Calculated properties

| formula | space group | case | lab value | method | remark | result |
|---|---|---|---|---|---|---|
| (10-10)-oriented Cu<sub>3</sub>Pd surface | #194 | 9.0 Å film | bulk Cu3Pd (Fm-3m): band gap 0 eV (a metal, no gap) | DFT (r2SCAN) | - | calculated energy gap 0.00 eV |
| ZnBeTe<sub>2</sub> | #122 | substitutional boron on the zinc site, 1 in 8 | - | MACE-MPA-0 (machine-learned potential) | - | substitutional energy 3.13 eV |
| MgPSe<sub>3</sub> | - | substitutional silicon on the phosphorus site in a sheet, 7.14% Si | - | hybrid DFT (HSE06) | - | calculated maximum bandgap in the neighbourhood of the Fermi energy 2.819 eV; net spin magnetisation per cell 1 Bohr magnetons; maximum spin magnetic moment on a single atom 0.108 Bohr magnetons |
| ordered HfS<sub>0.75</sub>Se<sub>1.25</sub> | #6 | substitutional bismuth on the selenium site (site 2 of 5), 1 in 10 | - | r2SCAN+D3(BJ) | doubtful | net spin magnetisation per cell 0.112 Bohr magnetons; maximum spin magnetic moment on a single atom 0.035 Bohr magnetons |
| Y2Rh3GaGe4 | P-4m2 | neutral Ga-on-Rh antisite (5-fold site), 30-atom cell | - | DFT (r2SCAN) | - | density of states within about 0.4 eV of the Fermi energy 0.370 states/eV per atom |
| chalcopyrite CuBS<sub>2</sub> | - | substitutional gallium on the boron site, 1 in 10 | - | DFT (r2SCAN) | - | lattice parameter along the a axis 5.016 Å; unit-cell parameter c 9.211 Å; mean distance between the dopant and its 4 nearest neighbours 2.241 Å; relative variation of the volume per atom 3.036 % |
| HgBe<sub>3</sub>Te<sub>2</sub>S<sub>2</sub> | #35 | - | - | hybrid DFT (HSE06) | - | volumetric mass density 5.431 g/cm^3; average nearest-neighbor distance 2.295 Å; lattice parameter along the a axis 7.773 Å; b 7.848 Å; unit-cell parameter c 5.484 Å; avg. distance from Te to its 4 NNs 2.503 Å |
| Ag<sub>4</sub>La<sub>5</sub> | #12 | - | - | DFT-PBEsol | - | incompressibility 47 GPa |
| (010)-oriented PdPt<sub>4</sub>Zr surface | #63 | 11.9 Å film | - | DFT (r2SCAN) | - | density of states within about 0.2 eV of the Fermi energy 0.689 states/eV per atom |
| Hf2Zr2S7Se | Cm | - | - | PET-OMAD-S+D3(BJ) (machine-learned potential) | - | volume per atom 20.7 Å³/atom |
| GaCa<sub>4</sub>P | #123 | - | - | r2SCAN+SOC | - | heat of formation -0.73 eV atom⁻¹ |
| (110)-oriented ZnCuAuHf surface | #216 | 6.7 Å film | - | DFT-PBEsol | - | WF 4.29 eV |
| SrBa<sub>2</sub>B<sub>2</sub>O<sub>6</sub> | #12 | neutral strontium-on-barium antisite defect, 33-atom cell | - | DFT (r2SCAN) | - | mean radial shift ⟨Δr⟩ of the defect's first neighbours (negative if inward) -0.070 Å; largest host-atom relaxation distance 0.161 Å |
| (11-20)-oriented ZrSc<sub>2</sub>O surface | #194 | 6.3 Å film | - | hybrid DFT (HSE06) | - | density of states within about 0.2 eV of the Fermi energy 0.622 states/eV per atom |
| Fr4K2ICl5 | P-3m1 | - | - | PET-MAD-S 1.6 (machine-learned potential) | - | incompressibility 14 GPa |
| BiSrBaAt | #160 | - | - | DFT-PBEsol | - | lowest zone-center optical phonon frequency (negative if imaginary) 43.17 cm-1 |
| Ag2TlAlS4 | I-4 | Ge substituting for Al, 1 in 4 | - | DFT-PBEsol | - | substitutional energy 2.29 eV |
| chalcopyrite ZnSnAs2 | I-42d | - | transverse speed of sound 2.49 km/s, Debye temperature 271.1 K (low-temperature limit) | MACE-MPA-0 (machine-learned potential) | - | elastic constant C<sub>44</sub> 33.55 GPa; Hill-averaged Poisson ratio 0.317; aggregate compressional wave velocity V<sub>P</sub> 4.189 km s⁻¹; transverse sound velocity v<sub>t</sub> of the polycrystalline aggregate 2.168 km s⁻¹; Debye temperature from elastic constants 243.2 K |
| MoAg<sub>2</sub>Te<sub>4</sub> | #111 | - | - | r2SCAN+rVV10 | - | lattice parameter along the a axis 6.093 Å; average nearest-neighbor distance 2.629 Å; avg. distance from Ag to its 6 NNs 2.835 Å |
| (010)-oriented Mn<sub>2</sub>ScYCSi<sub>2</sub> surface | #8 | 5.5 Å film | - | hybrid DFT (HSE06) | - | WF 3.83 eV |
| VNbO<sub>5</sub> | #12 | substitutional molybdenum on the niobium site, 1 in 6 | - | r2SCAN+D3(BJ) | - | net spin magnetisation per cell 1 Bohr magnetons; maximum spin magnetic moment on a single atom 0.432 Bohr magnetons |
| (110)-oriented AgIr<sub>2</sub>Mg<sub>3</sub> surface | #123 | 6.7 Å film | - | MS-PBEl | - | WF 4.31 eV |
| Al<sub>6</sub>AuSr | #123 | - | - | DFT-PBEsol | - | density of states within about 0.4 eV of the Fermi energy 0.245 states/eV per atom |
| Zn<sub>2</sub>RbBO<sub>3</sub>Br<sub>2</sub> | #155 | substitutional gallium on the zinc site, 1 in 8 | undoped Zn2RbBO3Br2 (R32): optical gap 5.79 eV (UV absorption edge) | DFT (LDA) | - | calculated maximum bandgap in the neighbourhood of the Fermi energy 2.502 eV; calculated HOMO-LUMO energy gap ΔE<sub>HL</sub> 0.131 eV |
| Al<sub>2</sub>V<sub>5</sub>C<sub>3</sub> | #166 | neutral vacancy on the carbon sublattice (site 1 of 2), 40-atom cell | - | hybrid DFT (HSE06) | - | density of states within about 0.4 eV of the Fermi energy 0.386 states/eV per atom |
| MgLa2N2 | I4/mmm | (101) surface, 10.8 Å film | - | DFT (r2SCAN) | - | γ<sub>surf</sub> 1.12 J/m^2 |
| BiInS | - | substitutional tellurium on the sulfur site in a sheet, 1 in 12 | - | hybrid DFT (HSE06) | - | calculated maximum bandgap in the neighbourhood of the Fermi energy 1.965 eV; calculated HOMO-LUMO energy gap ΔE<sub>HL</sub> 1.965 eV |
| 1T-vanadium disulfide | - | substitutional tellurium on the vanadium site, 25% Te | - | rVV10 | - | density of states within about 0.4 eV of the Fermi energy 0.432 states/eV per atom; spin polarization around the Fermi energy 67.45 %; net spin magnetisation per cell 3 Bohr magnetons; maximum spin magnetic moment on a single atom 1.036 Bohr magnetons |
| silver tetracyanoborate | #215 | substitutional indium on the silver site, 1 in 4 | - | DFT (r2SCAN) | - | lattice parameter along the a axis 5.906 Å; mean distance between the dopant and its 4 nearest neighbours 2.792 Å; relative variation of the volume per atom 8.692 % |
| BiAlSr<sub>2</sub>O<sub>6</sub> | #14 | - | - | hybrid DFT (HSE06) | - | calculated maximum bandgap in the neighbourhood of the Fermi energy 2.780 eV; calculated HOMO-LUMO energy gap ΔE<sub>HL</sub> 2.569 eV |
| ZrRb<sub>2</sub>BrCl<sub>5</sub> | #107 | - | - | DFT (LDA) | doubtful: it includes the strain energy of another functional's geometry | mixing enthalpy with respect to Fm-3m Rb<sub>2</sub>ZrBr<sub>6</sub> and Fm-3m Rb<sub>2</sub>ZrCl<sub>6</sub> 3.136 meV/atom |
| Ca3MgS4 | Cmmm | - | - | DFT (r2SCAN) | - | Hill-averaged shear modulus G<sub>H</sub> 43.72 GPa; VRH-averaged elastic modulus E 107.2 GPa; Hill-averaged Poisson ratio 0.226; aggregate compressional wave velocity V<sub>P</sub> 6.895 km s⁻¹; transverse sound velocity v<sub>t</sub> of the polycrystalline aggregate 4.103 km s⁻¹; Debye temperature from elastic constants 484.1 K |